Computed values

PBE+D3 gives orthorhombic NaGe₃P₃ (Pmc2₁, orthorhombic) (biaxial ε∥ = -1%, (001) plane) an effective mass of electrons of 0.39 m₀. PBEsol gives Mg5Cd3S8 (P-4) a cell volume per atom of 23 Å^3/atom. EAM (force field) predicts that cubic TaMo (Pm3̄m, cubic) (+1.5% (111) biaxial strain, out-of-plane dimension fixed) has a minimum optical phonon frequency ω_min at the Γ point (imaginary modes negative) of 160.5 1/cm. AM05 gives diamond-cubic germanium a cell volume per atom of 23 Å^3/atom. As measured, Ge (Fd-3m) has a volume of 22.63 Å³/atom (298 K, diffraction). SevenNet-l3i5+D3(BJ) (machine-learned potential) gives Zn3AlGaO6 (R3m) a minimum optical phonon frequency ω_min at the Γ point (imaginary modes negative) of 54.35 1/cm. r2SCAN gives monoclinic Cu₄Al₃ (C2/m, monoclinic) (biaxial ε∥ = +2%, (001) plane) a unit-cell edge length a of 8.662 angstrom, a unit-cell parameter b of 2.793 angstrom, a cell length c of 7.442 angstrom, a theoretical density of 6.183 g/cm³, an avg. NN distance rNN of 2.541 angstrom and a d_min(Cu–first shell) of 2.520 angstrom. In experiments on unstrained Cu4Al3 (ζ), the density is 5.6 g/cm³. PBE+D3(BJ) gives Hf3V2Te10 (P-3m1) a ΔHf of -0.6 eV atom⁻¹. PBE+SOC predicts that rock-salt SnSe (Fm-3m) has a cell volume per atom of 28 Å^3/atom. As measured, it has a volume of 27.27 Å³/atom (diffraction). HSE06@PBE gives a sheet of HgGeCl6 a calculated band gap of 3.8 eV. LDA gives tetragonal SrAl₄ (I4/mmm, tetragonal) (biaxial ε∥ = +0.8%, (100) plane) (remark: without LO-TO splitting) a top zone-centre optical mode of 378 1/cm. PET-OMat-S (machine-learned potential) gives cubic Ge₃As₄ (P4̄3m, cubic) a cell volume per atom of 24 Å^3/atom. PBE+U gives triclinic Sr₂Ni₇F₁₈ (P1̄, triclinic) a ΔHf of -2.7 eV atom⁻¹. rigid-ion Morse (force field) gives SnGeTi2O8 (Pmmm) (-0.8% uniaxial strain along [001]) a cell volume per atom of 11 Å^3/atom. r2SCAN+D3(BJ)+SOC gives tetragonal ZrTa₂N₃ (I4/mmm, tetragonal) (remark: doubtful: it includes the strain energy of another functional's geometry) a ΔHf of -1.3 eV atom⁻¹. GW (G0W0@PBE) gives cubic Mg₂OsH₆ (Fm3̄m, cubic) (biaxial ε∥ = +3%, (111) plane) a calculated band gap of 4.5 eV. r2SCAN predicts that trigonal CuCo (P3m1, trigonal) (with the lattice vectors of RhCo) has a D(E) averaged from about 0.2 eV below to about 0.2 eV above EF of 0.567 states/eV per atom, a mean Fermi speed of 4.775 10⁵ m/s, a degree of spin polarisation around EF of -47.25 % and a max. atomic spin moment ms of 1.948 μB. HSE06 predicts that α-cristobalite SiO2 (P43212) (+2.25% shear strain between [001] and [100]) has a calculated direct band gap of 7.550 eV. Experiment gives unstrained SiO2 (P42/mnm) an optical gap of 8.75 eV (single crystal, 290 K, optical absorption threshold). LDA predicts that FeAl (Pm-3m) (+2.4% biaxial strain in the (001) plane) has a net magnetic moment μ of 0.4 μ_B/atom. r2SCAN gives rhombohedral Sc₂CaSnO₆ (R3, rhombohedral) an effective mass of electrons of 0.59 m₀. PBEsol gives orthorhombic Ga₃PAsSb (Imm2, orthorhombic) a shear sound speed (polycrystalline) of 2.800 km/s and a θD^el of 322.7 K. r2SCAN gives rorisite (CaFCl) (P4/nmm, tetragonal) (biaxial ε∥ = +3.6%, (100) plane) a cell volume per atom of 18 Å^3/atom. Experiment gives unstrained CaFCl (P4/nmm) a volume of 17.23 Å³/atom (diffraction). optB86b-vdW gives tetragonal NaCa₂Ta₃O₁₀ (P4/mmm, tetragonal) (remark: doubtful: it includes the strain energy of another functional's geometry) a ΔHf of -3.0 eV atom⁻¹. r2SCAN gives wurtzite magnesium telluride (P6₃mc, hexagonal) (biaxial ε∥ = +0.5%, (0001) plane) a cell volume per atom of 34 Å^3/atom. In experiments on unstrained MgTe (P63mc), the volume is 33.00 Å³/atom (diffraction). r2SCAN gives tetragonal SnPbS₂ (P4/mmm, tetragonal) a theoretical density of 6.314 g/cm³, an avg. NN distance rNN of 2.949 angstrom, a unit-cell edge length a of 4.170 angstrom, a cell length c of 5.897 angstrom and a mean distance between the lead site and the 6 closest atoms of 2.949 angstrom. In the lab, SnPbS2 (teallite, Pnma) shows a density of 6.4 g/cm³. PBEsol predicts that orthorhombic TaWMoP₃ (Amm2, orthorhombic) has a cell volume per atom of 15 Å^3/atom. SevenNet-0 (machine-learned potential) predicts that trigonal Cu₅HgSbO₆ (P3̄1c, trigonal) (remark: without LO-TO splitting) has a top zone-centre optical mode of 537 1/cm. PBE predicts that tetragonal TaVC₂ (P4/mmm, tetragonal) has a minimum optical phonon frequency ω_min at the Γ point (imaginary modes negative) of 197.3 1/cm. r2SCAN predicts that monoclinic ordered Sn₀.₂₅Si₀.₇₅O₂ (C2/m, monoclinic) (biaxial ε∥ = +0.5%, (100) plane) has a unit-cell edge length a of 8.518 angstrom, a unit-cell parameter b of 5.694 angstrom, a cell length c of 4.368 angstrom, a theoretical density of 5.190 g/cm³, an avg. NN distance rNN of 1.808 angstrom and a d_min(Si–first shell) of 1.764 angstrom. PBE gives TaNb6C7 (R-3m) (+3% uniaxial strain along [11-20]) a D(E) averaged from about 0.4 eV below to about 0.4 eV above EF of 0.377 states/eV per atom, an energy relative to the unstrained structure of 13.79 meV/atom and a uniaxial stress (tension positive) of 12.98 GPa. r2SCAN predicts that a sheet of Bi2Te3 has a mean in-plane stiffness (2D Young's modulus) of 55.43 N/m. PBEsol gives trigonal GaB₃N₂Sb₂ (P3m1, trigonal) a theoretical density of 5.796 g/cm³, an avg. NN distance rNN of 1.925 angstrom, a unit-cell edge length a of 3.347 angstrom, a cell length c of 11.03 angstrom and a mean distance between the antimony site and the 4 closest atoms of 2.191 angstrom. r2SCAN+SOC gives cubic TaZn₂ (Fd3̄m, cubic) (uniaxial [111] strain of +0.5%) a cell volume per atom of 15 Å^3/atom.